CsCl-type CsBr; PBEsol; volume 38 Å³ per atom
rhombohedral Al4C3 (R-3m), +1% biaxial strain in the (0001) plane; PET-MAD-S 1.6 (machine-learned potential); volume 12 Å³ per atom [experiment: unstrained Al4C3 (R-3m): volume 11.42 Å³/atom (diffraction)]
TiAl3-type TaGa3; r2SCAN; volume 16 Å³ per atom [experiment: volume 16.05 Å³/atom (diffraction)]
3R-CuAlO2; LDA; volume 10 Å³ per atom [experiment: volume 10.04 Å³/atom (diffraction)]
Al1 Na1 Si1 (P4/nmm, #129), at 2 GPa; PET-OMAD-S (machine-learned potential); volume 20 Å³ per atom [experiment: Al1 Na1 Si1 (P4/nmm) at ambient pressure: volume 21.03 Å³/atom (diffraction)]
Hf2Si (I4/mcm); PBEsol; volume 18 Å³ per atom
BN (F-43m), -2% biaxial strain in the (001) plane; RPBE; volume 6 Å³ per atom [experiment: unstrained BN (F-43m): volume 5.91 Å³/atom (diffraction)]
Al1 B3 N4 (P-4m2, #115); GFN1-xTB (tight binding); volume 7 Å³ per atom
NiSi2 (Fm-3m); vdW-DF; volume 14 Å³ per atom [experiment: volume 13.17 Å³/atom (diffraction)]
Pt2CuAl (P4/mmm); r2SCAN; volume 14 Å³ per atom
C2 Ca1 (I4/mmm, #139), at 5 GPa; PBE; volume 15 Å³ per atom [experiment: C2 Ca1 (P-1) at ambient pressure: volume 16.32 Å³/atom (diffraction)]
breithauptite (NiSb) (P6_3/mmc, #194), at 20 GPa; LDA; volume 15 Å³ per atom [experiment: NiSb (P63/mmc) at ambient pressure: volume 17.22 Å³/atom (diffraction)]
ordered Mg0.75Zn0.25O (I4/mmm, #139), +1.2% biaxial strain in the (001) plane; PBE; volume 10 Å³ per atom
AuCd-type MoIr; PBE; volume 15 Å³ per atom [experiment: volume 14.64 Å³/atom (diffraction)]
cubic SrF2 (Fm-3m), at 5 GPa; PBEsol; volume 15 Å³ per atom [experiment: SrF2 (Fm-3m) at ambient pressure: volume 16.26 Å³/atom (diffraction)]
hcp Cd (P63/mmc), -0.8% uniaxial strain along [0001]; PET-OMat-S (machine-learned potential) (remark: doubtful: it relaxed to a cell whose proportions differ from the given one's by over 8%); volume 23 Å³ per atom [experiment: unstrained Cd (P63/mmc): volume 21.59 Å³/atom (diffraction)]
Pt1 Rh1 (I4_1/amd, #141); PBEsol; volume 14 Å³ per atom
rutile SnO2; LDA; volume 12 Å³ per atom [experiment: volume 11.92 Å³/atom (diffraction)]
wurtzite ZnO; r²SCAN+rVV10; volume 12 Å³ per atom [experiment: volume 11.90 Å³/atom (293 K, diffraction)]
hcp Ag (P63/mmc), at 4.5 GPa; PET-OMat-S (machine-learned potential); volume 17 Å³ per atom [experiment: Ag (P63/mmc) at ambient pressure: volume 17.81 Å³/atom (diffraction)]
Ga3 N1 P2 (I-4m2, #119), +1.5% biaxial strain in the (001) plane; PBEsol; volume 17 Å³ per atom
BeZn2S2Se (P3m1), -1.5% biaxial strain in the (0001) plane; PET-OMat-S (machine-learned potential); volume 19 Å³ per atom
α-GeTe (R3m), -1.6% biaxial strain in the (0001) plane; MACE-MPA-0 (machine-learned potential); volume 28 Å³ per atom [experiment: unstrained GeTe (Fm-3m): volume 27.16 Å³/atom (diffraction)]
hexagonal La2O2S, +1.6% biaxial strain in the (0001) plane; MACE-MPA-0 (machine-learned potential); volume 20 Å³ per atom [experiment: unstrained La2O2S (P-3m1): volume 19.70 Å³/atom (diffraction)]
ordered CdTe0.5S0.5 (P-4m2, #115); PBEsol; volume 29 Å³ per atom
C40 VSi2; LDA; volume 12 Å³ per atom [experiment: volume 12.82 Å³/atom (diffraction)]
zinc-blende AlP (F-43m, #216), +2.4% uniaxial strain along [001]; r²SCAN+D4; volume 20 Å³ per atom
fluorite-type CoSi2, at 2 GPa; PET-OMat-S (machine-learned potential); volume 13 Å³ per atom [experiment: CoSi2 (Fm-3m) at ambient pressure: volume 12.87 Å³/atom (diffraction)]
C1 Si1 (Imm2, #44); LDA; volume 11 Å³ per atom [experiment: C1 Si1 (R3m): volume 10.36 Å³/atom (diffraction)]
Hf2 Pd1 (I4/mmm, #139); PBE; volume 20 Å³ per atom [experiment: volume 19.48 Å³/atom (diffraction)]
zinc-blende AlAs (F-43m, #216); PET-OMat-S (machine-learned potential); volume 24 Å³ per atom [experiment: volume 22.67 Å³/atom (diffraction)]
ordered In0.5Ga0.5N (P3m1, #156); PBEsol; volume 13 Å³ per atom